PBEsol run on TiNbAl6 (C2/m) finished: density of states within about 0.2 eV of the Fermi level = 0.328 states/eV per atom
PBEsol run on Pt5NiSi3 (Amm2) finished: formation energy = -0.65 eV per atom
PBE run on InGaAl2P4 (P-4m2) (remark: doubtful) finished: mean electron effective mass = 0.20 electron masses
LDA run on ordered AlSe0.5S0.5, 2D slab finished: lowest optical phonon at the zone centre (negative if imaginary) = 72.29 cm⁻¹
MACE-MPA-0+D3(BJ) (machine-learned potential) run on Sc4HfZrO10 (Amm2), -1.5% biaxial (001) strain at constant perpendicular cell length finished: energy relative to the unstrained cell = 7.426 meV/atom, mean in-plane stress, positive in tension = -5.971 GPa
PBEsol run on Rb2LuAgI6 (Fm-3m) finished: volume = 40.5 Å³ per atom
B3LYP run on ZnSnO2 (P4mm) finished: theoretical band gap = 2.90 eV
PBE run on TaRu2IrO8 (Imm2), under an applied pressure of 10 GPa finished: density of states within about 0.4 eV of the Fermi level = 0.466 states/eV per atom
LDA run on CuInAsCl (I2_12_12_1) finished: volume = 23.4 Å³ per atom
PET-MAD-S 1.6 (machine-learned potential) run on Ti2HfCN2 (Imm2), -1% uniaxial strain along [100] finished: energy relative to the unstrained cell = 1.319 meV/atom, uniaxial stress, positive in tension = -3.928 GPa
PBE+U run on V5MnO9F3 (Amm2) finished: volume = 11.4 Å³ per atom
PBE run on ordered TaGe0.5Si1.5 (Amm2) finished: theoretical band gap = 0.00 eV [experiment: TaGe0.5Si1.5 (alloy): band gap 0 eV (metallic, no gap)]
LAK run on TiNbAlC (P-3m1), P-3m1 site ordering, fraction of unlike pairs = 17% finished: density of states within about 0.4 eV of the Fermi level = 0.328 states/eV per atom
PBEsol run on NaBaInP2 (P-4m2) finished: formation energy = -0.17 eV per atom
PET-OMat-S (machine-learned potential) run on PbSiGe2 (P-4m2) finished: bulk modulus = 48 GPa
GLLB-SC run on MgSnS2, 2D slab, uniaxial ε = +4% along the shortest lattice translation finished: mean electron effective mass = 0.53 electron masses
r²SCAN run on YOBr, 2D slab, constrained to the SbOBr lattice finished: electron affinity = 2.09 eV
PBE run on CoFe (P-6m2), -1.5% biaxial (0001) strain at constant perpendicular cell length finished: lowest optical phonon at the zone centre (negative if imaginary) = 60.96 cm⁻¹
PBE+D3(BJ) run on ordered Ga0.5Al0.5N (P3m1), +1% [0001] uniaxial strain finished: mean electron effective mass = 0.24 electron masses
CHGNet 0.3.0 (machine-learned potential) run on Sr2TiN2I2 (I4/mmm), under an applied pressure of 10 GPa finished: volume = 19.8 Å³ per atom
PBEsol run on NiCuAl2 (Imm2), +1% [001] uniaxial strain finished: density of states within about 0.2 eV of the Fermi level = 0.380 states/eV per atom, mean Fermi velocity = 6.678 10⁵ m/s, energy relative to the unstrained cell = 0.434 meV/atom
RPBE run on CsCl-type RuSi (Pm-3m), +2% biaxial (001) strain at constant perpendicular cell length finished: energy relative to the unstrained cell = 17.66 meV/atom, mean in-plane stress, positive in tension = 10.71 GPa
MACE-MPA-0 (machine-learned potential) run on HfTi2NbO8 (Imm2) finished: lowest optical phonon at the zone centre (negative if imaginary) = 60.78 cm⁻¹
PBE run on Pd (Fm-3m) finished: volume = 15.3 Å³ per atom [experiment: volume 14.71 Å³/atom (diffraction)]
revPBE run on Lu4IrAuAg2 (R-3m), -2.4% uniaxial strain along [0001] finished: density of states within about 0.2 eV of the Fermi level = 0.594 states/eV per atom, energy relative to the unstrained cell = 5.265 meV/atom, uniaxial stress, positive in tension = -3.509 GPa
LDA run on Ca3SnI8 (P3m1), under biaxial strain of +0.5% in the (0001) plane finished: energy relative to the unstrained cell = 0.221 meV/atom, mean in-plane stress, positive in tension = 0.185 GPa
PBE run on Al3P2As (P3m1), -3.6% [0001] uniaxial strain finished: lowest optical phonon at the zone centre (negative if imaginary) = 75.41 cm⁻¹, mean electronic relative permittivity = 8.532, long-wavelength refractive index (mean over directions) = 2.921, birefringence (extraordinary less ordinary index) = -0.050
LDA run on CsCuVN2 (P-4m2) (remark: doubtful) finished: largest spin moment on one atom = 0.001 μB
PBEsol run on Y (P63/mmc), at 6 GPa finished: density of states within about 0.2 eV of the Fermi level = 1.773 states/eV per atom
MACE-MPA-0 (machine-learned potential) run on CdHg3S2Se2 (P3m1), at 8 GPa finished: volume = 25.3 Å³ per atom
PBEsol run on ordered W0.25Mo0.75 (Pmma), +1.2% [001] uniaxial strain finished: volume = 15.5 Å³ per atom
GFN1-xTB (tight binding) run on ZrSi2N4 (P2_1/m) finished: volume = 12.8 Å³ per atom